First-principles data

hexagonal GaTe [P6_3/mmc, No. 194] / r2SCAN+rVV10 / atomic volume: 30.6 Å³/atom [observed: GaTe (C2/m): volume 29.94 Å³/atom (diffraction)]